Compound, Symmetry, lab value, Theory, Result
Ni, Fm-3m, "volume 10.94 Å³/atom (293 K, diffraction)", MEAM (force field), volume per atom 10.9 Å³/atom
TbAu2Si2, No. 139, -, r2SCAN, net magnetization 1.16 μB/atom